First-principles data

[r2SCAN meta-GGA] wurtzite MgS (P6_3mc, #186): volume = 23 Å³/atom; vs observed: MgS (Fm-3m): volume 17.61 Å³/atom (diffraction)
[r2SCAN+D3(BJ)] C18H12Br4 (P-1, #2), +2.4% biaxial strain in the (001) plane: volume = 13 Å³/atom
[r2SCAN meta-GGA] Al2Cu4NiTi (Pmmm, #47), -2% biaxial strain in the (010) plane: volume = 12 Å³/atom
[GGA-PBEsol] PtNiAl2 (I-4m2): volume = 13 Å³/atom